{"formula": "Cd4Zn2S3Se3", "sg": "P3m1", "xc": "revTPSS", "harmonic average of the effective mass of holes over crystal directions [m_0]": 0.328}
{"formula": "SrRu2PbO6", "sg": "P4/mmm", "case": "at a pressure of 2 GPa", "xc": "PET-OMAD-S (machine-learned potential)", "volume [A^3/atom]": 11.9}
{"formula": "YAlInN3", "sg": "P3m1", "xc": "GW (G0W0@PBE)", "calculated lowest direct band-gap energy E_dir [eV]": 2.717}
{"formula": "TiSiO4", "sg": "C2", "case": "(001)-plane biaxial strain: +1.5%", "xc": "WC", "calculated lowest direct band-gap energy E_dir [eV]": 3.780}
{"formula": "NbWS2Se2", "sg": "P-6m2", "case": "+3% biaxial (0001) strain at constant perpendicular cell length", "xc": "GFN1-xTB (tight binding)", "density of electronic states g(E) within roughly 0.2 eV on either side of the Fermi level [states/eV per atom]": 0.803, "strain-induced change in total energy [meV/atom]": 13.79, "average in-plane stress (σxx + σyy)/2 (tensile > 0) [GPa]": 4.156}
{"formula": "LiVP3O10H", "sg": "C2", "xc": "MACE-MPA-0 (machine-learned potential)", "volume [A^3/atom]": 15.3}
{"formula": "KHgCl3", "sg": "Pm-3m", "xc": "optB88-vdW", "Hill shear modulus [GPa]": 11.43, "Hill-averaged Young's modulus [GPa]": 30.81, "second-order elastic constant C11 [GPa]": 62.64, "second-order elastic constant C12 [GPa]": 19.25, "second-order elastic constant C44 [GPa]": 7.22, "Poisson's ratio (Voigt–Reuss–Hill average)": 0.348}
{"formula": "CsScSeTe", "sg": "Pmm2", "xc": "HSEsol", "calculated lowest direct band-gap energy E_dir [eV]": 2.358}
{"formula": "MgZn3O4", "sg": "Cm", "case": "-4.5% biaxial strain in the (100) plane, other dimensions held", "xc": "DFT (PBE)", "effective mass of electrons [m_0]": 0.23}
{"formula": "AuPd", "sg": "P63/mmc", "xc": "vdW-DF", "density of electronic states g(E) within roughly 0.2 eV on either side of the Fermi level [states/eV per atom]": 1.015}
{"formula": "Ga2AlPAs2", "sg": "Imm2", "case": "+2.4% uniaxial strain along [001]", "xc": "DFT (PBE)", "longest P–neighbour distance in the first coordination sphere [Å]": 2.412, "mean transverse strain ε_trans [%]": -0.698}
{"formula": "Li5BiO", "sg": "F-43m", "xc": "r2SCAN+D4", "effective mass of electrons [m_0]": 0.07}
{"formula": "Co4PtGe", "sg": "P-6m2", "case": "on the lattice of Co4NiGe", "xc": "DFT-LDA", "net spin moment [μB/atom]": 0.70}
{"formula": "CoRuNi2Ge4", "sg": "Pm", "xc": "DFT-LDA", "density of electronic states g(E) within roughly 0.2 eV on either side of the Fermi level [states/eV per atom]": 0.399}
{"formula": "GaAl3P2As2", "sg": "Pm", "case": "(001)-plane biaxial strain: +1%", "xc": "DFT (PBE)", "lowest optical-branch frequency at the BZ center (negative for an imaginary mode) [cm-1]": 87.95, "average electronic part of the relative permittivity": 9.691, "static refractive index n(0) averaged over directions": 3.113}
{"formula": "HfSn3Se8", "sg": "P-3m1", "case": "(0001)-plane biaxial strain: -1.2%", "xc": "PET-OMat-S+D3(BJ) (machine-learned potential)", "strain-induced change in total energy [meV/atom]": 3.042, "average in-plane stress (σxx + σyy)/2 (tensile > 0) [GPa]": -1.611}
{"formula": "ZrSi5C6", "sg": "P3m1", "xc": "GFN1-xTB (tight binding)", "second-order elastic constant C44 [GPa]": -58.74}
{"formula": "Ga4Te2SeS", "sg": "P3m1", "case": "(0001)-plane biaxial strain: -2.4%", "xc": "PBEsol0", "calculated VBM–CBM gap [eV]": 1.64}
{"formula": "AgInTe2", "sg": "R3m", "case": "(11-20)-plane biaxial strain: +0.8%", "xc": "PET-MAD-S 1.6 (machine-learned potential)", "volume [A^3/atom]": 34.4, "expt.": "unstrained AgInTe2 (I-42d): volume 33.02 Å³/atom (diffraction)"}
{"formula": "wurtz-stannite Li2CdSnS4", "case": "(010)-plane biaxial strain: -1.5%", "xc": "DFT (r2SCAN)", "volume [A^3/atom]": 22.5, "expt.": "unstrained Li2CdSnS4 (Pmn21): volume 22.48 Å³/atom (296 K, diffraction)"}
{"formula": "TiWAl10", "sg": "P312", "xc": "DFT (PBE)", "remark": "doubtful", "density of electronic states g(E) within roughly 0.4 eV on either side of the Fermi level [states/eV per atom]": 0.454, "spin polarization near the Fermi level [%]": -9.55, "largest atomic spin magnetic moment [Bohr magnetons]": 0.373}
{"formula": "ordered Ga0.25Al0.75N", "sg": "Pm", "case": "ε_[100] = +2.4%, uniaxial", "xc": "HSE06@PBE", "calculated lowest direct band-gap energy E_dir [eV]": 4.689, "expt.": "Ga0.25Al0.75N (alloy, wurtzite, P63mc): band gap 5.25 eV (film, 300 K, deep-UV photoluminescence)"}
{"formula": "ordered In0.5Ga0.5S", "sg": "P-6m2", "xc": "r2SCAN+D4", "remark": "doubtful: it includes the strain energy of another functional's geometry", "formation energy from the elements [eV atom⁻¹]": -0.75}
{"formula": "FePtPdNi", "sg": "Pmm2", "case": "(001)-plane biaxial strain: +2.4%", "xc": "DFT (PBE)", "volume [A^3/atom]": 13.9}
{"formula": "InGaAl2O6", "sg": "R3", "xc": "GW (G0W0@PBE)", "calculated lowest direct band-gap energy E_dir [eV]": 5.031}
{"formula": "HfNbN2", "sg": "P4/mmm", "xc": "DFT (PBE)", "volume [A^3/atom]": 11.2}
{"formula": "Al3NPAs", "sg": "P3m1", "case": "ε_[0001] = +1.2%, uniaxial", "xc": "DFT (PBEsol)", "volume [A^3/atom]": 17.6}
{"formula": "ordered Mg0.5Zn0.5O", "sg": "P3m1", "case": "ε_[11-20] = +3%, uniaxial", "xc": "DFT (r2SCAN)", "static dielectric constant κ": 7.4}
{"formula": "CoPd", "sg": "Pm-3m", "xc": "RPBE", "remark": "doubtful: it includes the strain energy of another functional's geometry", "formation energy from the elements [eV atom⁻¹]": 0.17}
{"formula": "γ-CuBr", "sg": "F-43m", "case": "(111)-plane biaxial strain: -1%", "xc": "PET-MAD-S 1.6 (machine-learned potential)", "remark": "without LO-TO splitting", "highest Γ-point phonon frequency [cm-1]": 143, "expt.": "unstrained CuBr (F-43m): highest zone-centre phonon 135 cm⁻¹ (77 K, inelastic neutron scattering)"}
{"formula": "ordered Ga0.5In1.5O3", "sg": "Cm", "case": "(001)-plane biaxial strain: +2.4%", "xc": "DFT-LDA", "effective mass of electrons [m_0]": 0.16}
{"formula": "NbP", "sg": "P63/mmc", "case": "starting from the wurtzite structure", "xc": "PET-OMAD-S (machine-learned potential)", "total-energy difference E − E_I41md [meV/atom]": 502.4}